compound	space group	system	experimental value	theory	remark	result
Zn$_{2}$CuAg	P4/mmm	-	-	r2SCAN	-	mean density of states in a window of roughly ±0.2 eV centred on E$_{F}$ 0.234 states/eV per atom; average Fermi velocity 12.56 10⁵ m/s; polarization-averaged intraband plasma energy 9.107 eV; intraband plasma energy for polarisation parallel to the basal plane 9.316 eV; bare c-axis plasma frequency ω$_{p}$,c 8.675 eV; (ρλ)_avg over directions 8.209 10⁻¹⁶ Ω m²
perovskite potassium zinc fluoride	Pm$\bar{3}$m	-1.5% isotropic strain within the (001) plane	unstrained KZnF3 (Pm-3m): volume = 13.29 Å³/atom (diffraction)	PBEsol	-	V/N 13 Å3/atom
MoTi$_{3}$Ge$_{2}$	P2/m	-	-	HSE06	-	calculated bandgap 0.0 eV
ZnPt$_{2}$Sc$_{3}$	P4/mmm	-	-	PET-OMat-S (machine-learned potential)	without LO-TO splitting	maximum zone-center phonon frequency (no LO-TO splitting) 265 cm-1
Ga$_{5}$InB$_{2}$N$_{8}$	R3m	-	-	PBEsol	without LO-TO splitting	maximum zone-center phonon frequency (no LO-TO splitting) 1162 cm-1
Sc$_{3}$SiC	Pm$\bar{3}$m	-	-	r2SCAN	-	calculated bandgap 0.0 eV
LaRbKCsI$_{6}$	R3	-	-	LDA	-	reciprocal of the direction-averaged inverse hole effective mass 5.543 mₑ; modulus of rigidity (Hill average) 2.54 GPa; Young's modulus (Voigt–Reuss–Hill average) 6.97 GPa; elastic modulus C$_{11}$ 12.79 GPa; elastic modulus C$_{12}$ 8.77 GPa; elastic modulus C$_{13}$ 6.71 GPa
La2Pd2O5	P42/m	+3% shear strain between [001] and [110]	-	r2SCAN	-	average nearest-neighbour interatomic distance 2.142 Å; shortest center-to-vertex distance in the O coordination polyhedron 2.026 Å; maximum distance from O to its first-shell neighbors 2.379 Å